Computed values

cubic MoPt3 [Pm-3m], -0.75% biaxial strain in the (001) plane by r²SCAN => magnetic moment per atom 0.53 Bohr magnetons per atom
orthorhombic CaMn2O5 [Pmmn], +2% uniaxial strain along [001] by AM05 => magnetic moment per atom 0.00 Bohr magnetons per atom
Y2Mn3FeSi4 [P-4m2] by PBEsol => magnetic moment per atom 0.60 Bohr magnetons per atom
tetragonal TaTiCo4Al2 [P4/mmm] by WC => magnetic moment per atom 0.34 Bohr magnetons per atom
cubic C4H12Br4FeP [F-43m] by HSE06+D3 => magnetic moment per atom 0.23 Bohr magnetons per atom
monoclinic Mn3Fe9Co2Ni [Cm] by r²SCAN => magnetic moment per atom 2.68 Bohr magnetons per atom
Co4N [Pm-3m], +0.75% biaxial strain in the (001) plane by PBEsol => magnetic moment per atom 1.25 Bohr magnetons per atom
TiCr2Pd9 [P4/mmm] by LDA => magnetic moment per atom 0.48 Bohr magnetons per atom
cubic Mn2CoAl [F-43m] by WC => magnetic moment per atom 1.81 Bohr magnetons per atom; vs experiment: net moment 0.482 μB/atom (on a polycrystal)
hexagonal TiN [P-6m2] by LDA => magnetic moment per atom 0.00 Bohr magnetons per atom
tetragonal Sb2CrO2S3 [I4/mmm], spins ferromagnetic by PBEsol => magnetic moment per atom 0.34 Bohr magnetons per atom
MnRh2Cd4 [P4/mmm] by BEEF-vdW => magnetic moment per atom 0.00 Bohr magnetons per atom
tetragonal Nb2CoIrNi8 [P-4m2], +1.6% uniaxial strain along [100] by r²SCAN => magnetic moment per atom 0.35 Bohr magnetons per atom
Fe3Pt4Al [Pmmm] by rMGGAC => magnetic moment per atom 1.32 Bohr magnetons per atom
monoclinic C8H5NiS5 [P21], at 6 GPa by PBEsol => magnetic moment per atom 0.04 Bohr magnetons per atom
orthorhombic Fe2CoCuB4 [Imm2] by PBEsol => magnetic moment per atom 0.19 Bohr magnetons per atom
tetragonal RuCuZn2 [P42/mmc] by rMS-RPBEl => magnetic moment per atom 0.12 Bohr magnetons per atom
Fe2ZnSi [P4/mmm] by LDA => magnetic moment per atom 0.32 Bohr magnetons per atom
Fe2CoNiGe8 [Immm], +0.8% biaxial strain in the (010) plane by HSE06 => magnetic moment per atom 0.14 Bohr magnetons per atom
trigonal Bi3RuFe2O9 [P-3m1] by GAM => magnetic moment per atom 0.73 Bohr magnetons per atom
tetragonal FeNiAu2 [P4mm] by r²SCAN => magnetic moment per atom 0.96 Bohr magnetons per atom
tetragonal FeCo15Ni4 [P4/mmm] by vdW-DF2 => magnetic moment per atom 1.49 Bohr magnetons per atom
VPt3S3Se5 [P3m1] by rVV10 => magnetic moment per atom 0.10 Bohr magnetons per atom
trigonal Rb3ErV2O8 [P-3m1], on the lattice of K3ErV2O8 by r2SCAN+SOC => magnetic moment per atom 0.21 Bohr magnetons per atom
rhombohedral K4NiP2 [R-3m], on the lattice of K4PtP2 by r²SCAN => magnetic moment per atom 0.29 Bohr magnetons per atom
monoclinic Co5Cu [P2/m], -3% biaxial strain in the (010) plane by PBEsol => magnetic moment per atom 1.29 Bohr magnetons per atom
orthorhombic CoPd5 [Cmmm], spins 120° spiral by PBEsol => magnetic moment per atom 0.00 Bohr magnetons per atom
Ag2FeCuP2O8 [P-4], +3% uniaxial strain along [001], other dimensions held by r²SCAN => magnetic moment per atom 0.36 Bohr magnetons per atom
cubic C4H12Br4FeAs [F-43m], at 3 GPa by r2SCAN+D3(BJ) => magnetic moment per atom 0.23 Bohr magnetons per atom
hexagonal DyZnAl [P-62m] by PBEsol => magnetic moment per atom 1.61 Bohr magnetons per atom
tetragonal GdHgAsO [P4/nmm] by LC-ωPBE => magnetic moment per atom 1.75 Bohr magnetons per atom
orthorhombic VFeIrNi [Pmmm] by LDA (remark: doubtful) => magnetic moment per atom 0.38 Bohr magnetons per atom